DFT results

SnGe5Si2 in R3m, +0.75% biaxial strain in the (0001) plane; DFT-PBE; strain normal to the (0001) plane: -0.320 %
MnP-type PdGe in Pnma; DFT-PBE; volume: 16.6 Å³ per atom [measured: volume = 15.75 Å³/atom (diffraction)]
orthorhombic NaZnHI2 in No. 47; SevenNet-0 (machine-learned potential); lowest optical phonon at the zone centre (negative if imaginary): -64.49 cm⁻¹
β-Sn3N4; HSE06@PBE; theoretical smallest direct gap: 1.462 eV [measured: Sn3N4 (Fd-3m): band gap = 1.6 eV (powder, soft X-ray absorption and emission spectroscopy)]
tetragonal lutetium scandium tantalum oxide (LuScTa2O8) in No. 82; MACE-MPA-0 (machine-learned potential); energy of formation: -3.36 eV per atom
SnTiS4 in P2/m; PBE+D3(BJ); mean distance from the Ti site to its 6 nearest neighbours: 2.450 Å
trigonal WPtS3Te in No. 156; PBE+D3(BJ); density of states within about 0.2 eV of the Fermi level: 0.526 states/eV per atom
orthorhombic lead scandium niobium oxide (Pb2ScNbO6) in No. 38; DFT-PBEsol; longest distance from Nb to its first shell of neighbours: 1.952 Å
La2TiO5 in Pnma, -1% uniaxial strain along [100]; MS2; theoretical smallest direct gap: 3.893 eV
monoclinic indium gallium aluminum nitride (InGa6AlN8) in No. 8, +1.5% strain applied along the [100] axis; DFT-PBEsol; longest distance from Ga to its first shell of neighbours: 2.013 Å; mean transverse strain: -0.338 %
monoclinic HgC2Se2 in No. 7; RPBE; theoretical smallest direct gap: 2.315 eV
C14 Laves phase MgZn2; RPBE; theoretical band gap: 0.00 eV [measured: band gap = 0 eV (metallic, no gap)]
Sn2Ge2SSe3, 2D sheet, ε_biax = +1% in plane; HSEsol (remark: doubtful); electron affinity: 3.17 eV
HfZrTi2O8 in Cmm2; DFT-PBEsol (remark: without LO-TO splitting); top optical phonon: 788 cm⁻¹
tetragonal Nb4CN2 in No. 139; r2SCAN+rVV10; density of states within about 0.2 eV of the Fermi level: 0.425 states/eV per atom
trigonal ordered In0.5Ga0.5Sb in No. 156; DFT (LDA); lowest optical phonon at the zone centre (negative if imaginary): 32.60 cm⁻¹
rock-salt VO; DFT (LDA); density of states within about 0.2 eV of the Fermi level: 1.148 states/eV per atom; mean Fermi velocity: 4.493 10⁵ m/s
rhombohedral cesium lutetium sulfide (CsLuS2) in No. 166; vdW-DF; hole mass (harmonic mean over directions): 0.556 m_e
AsSbS3, 2D sheet; rSCAN (remark: doubtful); ionization potential: 6.06 eV
tetragonal silver indium sulfide (AgIn2S4) in No. 139; PET-OMat-S (machine-learned potential); volume: 23.6 Å³ per atom
diamond cubic Si in Fd-3m; WC; volume: 20.1 Å³ per atom [measured: volume = 20.02 Å³/atom (300 K, diffraction)]
In2Al3N5 in R-3m, -1.2% biaxial strain in the (0001) plane; DFT-PBE; strain normal to the (0001) plane: 0.396 %
tetragonal lead titanium zirconium oxide (Pb2TiZrO6) in No. 123; DFT-PBE (remark: without LO-TO splitting); top optical phonon: 761 cm⁻¹
cubic indium oxide (In2O) in No. 224; PET-OMAD-S (machine-learned potential); volume: 21.4 Å³ per atom
tetragonal protactinium bromide (PaBr4) in No. 141; DFT-PBEsol; lattice constant a: 8.762 Å; lattice constant c: 7.923 Å; density: 6.012 g/cm³; mean distance to the nearest neighbour: 2.811 Å [measured: a = 8.824, c = 7.957 Å (diffraction), density = 5.9 g/cm³ (298 K)]
tetragonal BAlAs2 in No. 115; DFT-PBEsol; elastic constant C33: 188.9 GPa; elastic constant C44: 72.40 GPa
trigonal titanium platinum selenide (TiPt2Se6) in No. 164; GFN1-xTB (tight binding); volume: 18.7 Å³ per atom
ferroelectric LiNbO3 in R3c; DFT (r2SCAN) (remark: doubtful: it includes the strain energy of another functional's geometry); energy relative to the R-3c structure: -33.52 meV/atom
hexagonal B4N3P in No. 187; DFT (LDA); theoretical smallest direct gap: 0.202 eV
orthorhombic W2Nb3 intermetallic in No. 69; DFT-PBEsol; density of states within about 0.2 eV of the Fermi level: 0.782 states/eV per atom; shear modulus (Hill average): 79.38 GPa; Young's modulus (Hill average): 213.5 GPa; Poisson's ratio (Hill average): 0.345; longitudinal speed of sound in a polycrystal: 5.104 km/s; transverse speed of sound in a polycrystal: 2.482 km/s
monoclinic zirconium tin oxide (ZrSnO4) in No. 7; GW (G₀W₀@PBE); theoretical band gap: 4.61 eV
hexagonal molybdenum rhenium sulfide (MoReS4) in No. 187; PBE+D3(BJ); density: 6.673 g/cm³; mean distance to the nearest neighbour: 2.398 Å; lattice constant a: 3.143 Å; lattice constant c: 11.94 Å; mean distance from the Mo site to its 6 nearest neighbours: 2.400 Å